HfNbN2 [P4/mmm]
functional: LAK
remark: doubtful
mean Fermi velocity: 8.416 10⁵ m/s

FeSi-type CoSi
functional: PET-MAD-S 1.6 (machine-learned potential)
lowest optical phonon at the zone centre (negative if imaginary): 185.5 cm⁻¹

Tl [Im-3m, No. 229]
functional: PET-MAD-S 1.6 (machine-learned potential)
bulk modulus: 27 GPa
lab value: Tl (hcp, P63/mmc): bulk modulus = 35.9 GPa

rutile (TiO2), -1.5% biaxial strain parallel to (001)
functional: GW (G₀W₀@PBE)
calculated smallest direct gap: 3.283 eV
lab value: unstrained TiO2 (rutile, P42/mnm): smallest direct gap = 3.2 eV

TlCl [Fm-3m, No. 225]
functional: HSE06@PBE
calculated band gap: 3.29 eV
lab value: TlCl (CsCl structure, Pm-3m): band gap = 3.25 eV (4.2 K, indirect, X6+ to R6-)

HfWN2 [P-6m2, No. 187], -1.2% biaxial strain parallel to (0001)
functional: DFT (PBEsol)
density of states within about 0.2 eV of the Fermi level: 0.232 states/eV per atom
mean Fermi velocity: 2.865 10⁵ m/s

NdAlGe [I41md, No. 109]
functional: DFT (LDA)
density of states within about 0.2 eV of the Fermi level: 4.061 states/eV per atom
spin polarisation near the Fermi level: 91.84 %
largest spin moment on one atom: 3.081 μB
lab value: ordered moment = 3 μB (noncentrosymmetric tetragonal I4_1md, single crystal, for Nd, 1.5 K, neutron diffraction refinement)

L12 FeNi3 [Pm-3m, No. 221], uniaxially strained by +0.5% along [111]
functional: EAM (force field)
energy relative to the unstrained cell: 0.444 meV/atom
uniaxial stress, positive in tension: 2.712 GPa

low quartz (SiO2)
functional: hybrid DFT (HSE06)
calculated band gap: 7.59 eV
lab value: band gap = 8.9 eV (hexagonal, direct)

TiTe2, sheet, +3.6% biaxial strain in its plane
functional: DFT (PBE)
work function: 4.97 eV

zinc-blende AlAs [F-43m, No. 216]
functional: HSE06@PBE
calculated smallest direct gap: 2.793 eV
lab value: smallest direct gap = 2.95 eV (cubic)

Li2VMo2O8 [P1]
functional: PBE+U
lattice constant a: 5.035 Å
lattice constant b: 5.631 Å
lattice constant c: 5.859 Å

Nb4AsP3 [C2, No. 5], +0.5% biaxial strain parallel to (001)
functional: DFT (PBE)
lattice constant a: 4.800 Å
lattice constant b: 11.55 Å
lattice constant c: 4.766 Å
density: 6.777 g/cm³
mean distance to the nearest neighbour: 2.552 Å
shortest distance from Nb to its first shell of neighbours: 2.539 Å

Sr2ZrVO6 [P4/mmm]
functional: DFT (PBEsol)
lattice constant a: 4.013 Å
lattice constant c: 7.917 Å
density: 5.385 g/cm³
mean distance to the nearest neighbour: 2.107 Å

TiMoGeSi3 [C2, No. 5], -2.25% equibiaxial strain in (001), other strain components zero
functional: DFT (PBEsol)
mean distance to the nearest neighbour: 2.508 Å
shortest distance from Ge to its first shell of neighbours: 2.500 Å
longest distance from Ge to its first shell of neighbours: 2.719 Å

V2WMoS8 [P-6m2, No. 187]
functional: rev-vdW-DF2
magnetic moment: 0.12 μB per atom

LaRu3Si2 [P6/mmm, No. 191]
functional: DFT (PBE)
lattice constant a: 5.700 Å
lattice constant c: 3.593 Å
density: 8.183 g/cm³
mean distance to the nearest neighbour: 2.579 Å
lab value: a = 5.676, c = 3.558 Å (powder XRD at room temperature)

LuScTa2O8 [P2, No. 3], uniaxially strained by +0.75% along [001]
functional: DFT (PBE)
lattice constant a: 4.921 Å
lattice constant b: 5.783 Å
lattice constant c: 5.255 Å
density: 7.888 g/cm³
mean distance to the nearest neighbour: 1.980 Å
shortest distance from Lu to its first shell of neighbours: 2.186 Å

Ba2SrCaTi4O12 [I4/mmm, No. 139], +2% biaxial strain parallel to (110)
functional: r2SCAN+rVV10
calculated band gap: 2.13 eV

layered LiCoO2 [R-3m], -1% biaxial strain in the (11-20) plane
functional: DFT (PBEsol)
remark: doubtful
hole mass (harmonic mean over directions): 3.876 m_e

MnIr2Au [Pmm2]
functional: DFT (r2SCAN)
remark: not the ground state; doubtful: it includes the strain energy of another functional's geometry
formation energy: -0.04 eV per atom

MnCo4Ni3 [P-4m2, No. 115], +1.6% biaxial strain parallel to (100)
functional: MEAM (force field)
energy relative to the unstrained cell: 4.066 meV/atom
mean in-plane stress, positive in tension: 3.564 GPa

LiCuS [P42/mmc, No. 131]
functional: PET-OMat-S (machine-learned potential)
volume: 14.4 Å³ per atom

NaBiHf2O6 [Fm-3m, No. 225]
functional: HSE06@PBE
calculated band gap: 2.45 eV